| crystal | symmetry | system | method | volume [Å³ per atom] | expt. |
|---|---|---|---|---|---|
| InHfSbS5 | Cm, No. 8 | - | r²SCAN+rVV10 | 24.5 | - |
| paramontroseite VO2 | - | - | r²SCAN+U | 10.7 | volume 11.21 Å³/atom (diffraction) |
| ZnSiO3 | Fmmm, No. 69 | - | r²SCAN | 15.8 | ZnSiO3 (C2/c): volume 11.05 Å³/atom (diffraction) |
| Cu3Sn2O5 | C2/m, No. 12 | - | r²SCAN+rVV10 | 11.8 | - |
| SrY2NiO5 | Cmcm | - | r²SCAN+U | 13.6 | - |
| In3O5 | P-1, No. 2 | - | r²SCAN | 13.4 | - |
| Ti6CN | P-31c, No. 163 | - | r²SCAN | 14.1 | - |
| ZnTa2N4 | P4122 | - | r²SCAN | 11.9 | - |
| SrYAuTe3 | Cmcm | - | r²SCAN+rVV10 | 30.1 | - |
| Ba(VO)2F8·H2O | Fdd2, No. 43 | - | HSE06 | 19.6 | - |
| La2CuSiN4 | C2/m, No. 12 | - | r²SCAN | 14.7 | - |
| W3SiN6 | P21 | - | r²SCAN | 10.8 | - |
| HfSbSe4 | C2/m, No. 12 | no spin | r²SCAN+rVV10 | 26.9 | - |
| ZnCo2MnO4 | I-42m, No. 121 | - | r²SCAN+U | 12.2 | - |
| CuGa2VN4 | P2221, No. 17 | - | r²SCAN | 11.1 | - |
| CaMgCoSnS4 | Pm, No. 6 | - | r²SCAN | 22.4 | - |